First-principles data

| Compound | Space group | Theory | Remark | Result | experiment |
|---|---|---|---|---|---|
| Mg2CdZnO4 | R3m | MACE-MPA-0+D3(BJ) (machine-learned potential) | - | elastic stiffness coefficient c44 68.19 GPa | - |
| tetragonal BaFO2Sc | P4/mmm | r2SCAN+rVV10 | - | elastic stiffness coefficient c44 66.01 GPa; ν (Hill average) 0.244; polycrystalline P-wave velocity 6.714 km s⁻¹; transverse elastic wave velocity in the polycrystal 3.904 km s⁻¹; Debye temperature from elastic constants 530.6 K | - |
| trigonal CHfNNb | P3m1 | MACE-MPA-0 (machine-learned potential) | - | elastic stiffness coefficient c44 128.6 GPa; ν (Hill average) 0.259 | - |
| tetragonal AgGaTe2 | I-42d | SevenNet-l3i5+D3(BJ) (machine-learned potential) | - | elastic stiffness coefficient c44 7.47 GPa; ν (Hill average) 0.407; polycrystalline P-wave velocity 3.052 km s⁻¹; transverse elastic wave velocity in the polycrystal 1.206 km s⁻¹; Debye temperature from elastic constants 130.7 K | longitudinal speed of sound 2.99 km/s, Debye temperature 212 K (chalcopyrite) |
| TiMoN2 | P-6m2 | MACE-MPA-0 (machine-learned potential) | - | elastic stiffness coefficient c44 86.10 GPa; ν (Hill average) 0.321 | - |
| CoPtNi | P3m1 | EAM (force field) | - | elastic stiffness coefficient c44 53.83 GPa; ν (Hill average) 0.360; polycrystalline P-wave velocity 4.317 km s⁻¹; transverse elastic wave velocity in the polycrystal 2.019 km s⁻¹; Debye temperature from elastic constants 293.9 K | - |
| hexagonal C4Mo3Ti | P-6m2 | MACE-MPA-0 (machine-learned potential) | - | elastic stiffness coefficient c44 100.8 GPa; highest zone-center phonon frequency of the computed cell 610.6 1/cm | - |
| rhombohedral ordered In0.5Ga0.5Sb0.5P0.5 | R3m | PBE | doubtful | elastic stiffness coefficient c44 25.44 GPa; ν (Hill average) 0.280; polycrystalline P-wave velocity 4.161 km s⁻¹; transverse elastic wave velocity in the polycrystal 2.299 km s⁻¹; Debye temperature from elastic constants 250.6 K | - |
| Mg2SnSiN4 | I-4 | PET-OMat-S (machine-learned potential) | - | elastic stiffness coefficient c44 118.5 GPa | - |
| ilmenite-type CaO3Sn | - | PBE | - | elastic stiffness coefficient c44 52.72 GPa; ν (Hill average) 0.302; polycrystalline P-wave velocity 6.261 km s⁻¹; transverse elastic wave velocity in the polycrystal 3.335 km s⁻¹; Debye temperature from elastic constants 461.7 K | CaO3Sn (orthorhombic, Pnma): longitudinal speed of sound 6.97 km/s (polycrystal), transverse speed of sound 4.02 km/s (polycrystal) |
| rhombohedral ordered GeTe0.75S0.25 | R3m | PBE | - | elastic stiffness coefficient c44 29.78 GPa; highest zone-center phonon frequency of the computed cell 232.8 1/cm; excess enthalpy over a mechanical mixture of R3m GeTe and R3m GeS 19.34 meV atom⁻¹; ν (Hill average) 0.251; polycrystalline P-wave velocity 3.418 km s⁻¹; transverse elastic wave velocity in the polycrystal 1.972 km s⁻¹ | - |
| rhombohedral AlO4ScZn | R3m | MACE-MPA-0 (machine-learned potential) | - | elastic stiffness coefficient c44 50.35 GPa; ν (Hill average) 0.428; polycrystalline P-wave velocity 6.588 km s⁻¹; transverse elastic wave velocity in the polycrystal 2.333 km s⁻¹; Debye temperature from elastic constants 348.5 K | - |